Computed values

1. Sb₂Te₃ (Pnma): r2SCAN+rVV10 shear modulus 9 GPa, Young's modulus 24 GPa [observed: Sb2Te3 (R-3m): shear modulus 18 GPa (polycrystal, 300 K, resonant ultrasound), Young's modulus 45 GPa (polycrystal, 300 K, resonant ultrasound)]
2. Na₂O₃Ru (C2/m): r2SCAN shear modulus 63 GPa, Young's modulus 159 GPa
3. NZr₂ (P4₂/mnm): r2SCAN shear modulus 71 GPa, Young's modulus 190 GPa
4. MnSb₂Sc₆ (P-62m): r2SCAN shear modulus 42 GPa, Young's modulus 105 GPa
5. Al₇GaO₁₂ (R-3): r2SCAN shear modulus 155 GPa, Young's modulus 386 GPa
6. ZrSiO4 (I41/amd): r2SCAN shear modulus 106 GPa, Young's modulus 276 GPa [observed: shear modulus 109 GPa (zircon, single crystal, 298 K, isotropic average, nonmetamict), Young's modulus 230 GPa (zircon, 298 K)]
7. AgCr5S8 (Cm): r2SCAN shear modulus 32.4 GPa, Young's modulus 80 GPa
8. CuMg₂O₈V₂ (P2₁/c): r2SCAN+rVV10 shear modulus 63 GPa, Young's modulus 160 GPa
9. GaO₃Si (C2/c), no spin: r2SCAN shear modulus 62.2 GPa, Young's modulus 161 GPa
10. Cs2S3 (Cmc21): r2SCAN shear modulus 6 GPa, Young's modulus 16 GPa
11. CsRbSe₃ (Cmc2₁): r2SCAN+rVV10 shear modulus 9 GPa, Young's modulus 23 GPa
12. Ca₂MoO₅ (C2): r2SCAN shear modulus 31 GPa, Young's modulus 82 GPa
13. H₃KNi (P6₃/mmc): r2SCAN shear modulus 19 GPa, Young's modulus 49 GPa
14. Tl2Sr(CO3)2 (R-3m): r2SCAN shear modulus 11 GPa, Young's modulus 30 GPa
15. garnet-type Al₂Co₃O₁₂Si₃: r2SCAN+U+rVV10 shear modulus 98 GPa, Young's modulus 250 GPa
16. Co₂O₈SrV₂ (I4₁cd): r2SCAN+U shear modulus 45 GPa, Young's modulus 117 GPa
17. GaInO₃ II: r2SCAN+rVV10 shear modulus 83 GPa, Young's modulus 219 GPa
18. SnTc₂Ti₃ (P-3m1): r2SCAN shear modulus 85 GPa, Young's modulus 220 GPa
19. I₂S₃Tl₈ (C2/m): r2SCAN+rVV10 shear modulus 5 GPa, Young's modulus 13 GPa
20. LaLi₄P₂ (R-3m): r2SCAN shear modulus 45 GPa, Young's modulus 107 GPa
21. BaNi₄O₈ (R-3m): r2SCAN+U shear modulus 46 GPa, Young's modulus 119 GPa
22. AuBe5-type Ni₅Zr (F-43m): r2SCAN shear modulus 98 GPa, Young's modulus 251 GPa [observed: Ni5Zr (F-43m): Young's modulus 250.2 GPa (polycrystal, film, nanoindentation)]
23. tetragonal KN₃: r2SCAN shear modulus 14 GPa, Young's modulus 35 GPa
24. CrMnSi₂ (P2₁): r2SCAN shear modulus 130 GPa, Young's modulus 320 GPa